Calculated properties

Compound  Space group  System  Theory  Result  measured
CsSbSe2  No. 14  after r2SCAN+rVV10 structural relaxation  QSGW  computed E_g^dir 3.00 eV  -
CaGeO3 perovskite  Pnma  -  B3LYP  formation energy -2.35 eV per atom  CaGeO3 (P-1): formation enthalpy = -1280 kJ/mol (298 K, thermochemical tables)
Be3Mn4O12SSi3  No. 218  -  RPBE  Mn spin moment 4.01 Bohr magnetons  -
S3Ti  No. 11  -  optB86b-vdW  a-axis length 4.972 Å; b lattice parameter 3.392 Å; length of lattice vector c 8.793 Å; unit cell parameter beta 97.22 degrees  a = 4.968, b = 3.401, c = 8.81 Å (295 K, powder X-ray diffraction, on the paper's own axes)
GdRh  No. 221  -  HSE06  formation energy -0.89 eV per atom  formation enthalpy = -140 kJ/mol, or -0.75 eV per atom (give or take 0.022, by direct synthesis calorimetry)
LaNi12B6  Cmc21  -  MS2  formation energy -0.29 eV per atom  -
Na2Ti2Sb2O  I4/mmm  -  HSEsol  mean atomic volume 19.9 A^3/atom  volume = 20.40 Å³/atom (diffraction)
CuLaOTe  No. 129  -  vdW-DF3-opt2  formation energy -1.98 eV per atom  -
B4Tb  No. 127  -  BLYP  formation energy -0.57 eV per atom  -
layered CoLiO2  -  -  B3LYP  bulk modulus B_0 158 GPa  bulk modulus = 149 GPa
CoF2  No. 136  -  PBEsol  computed bandgap 0.31 eV  -
MgCu2  Fd-3m  -  BLYP  mean atomic volume 15.1 A^3/atom  volume = 14.42 Å³/atom (diffraction)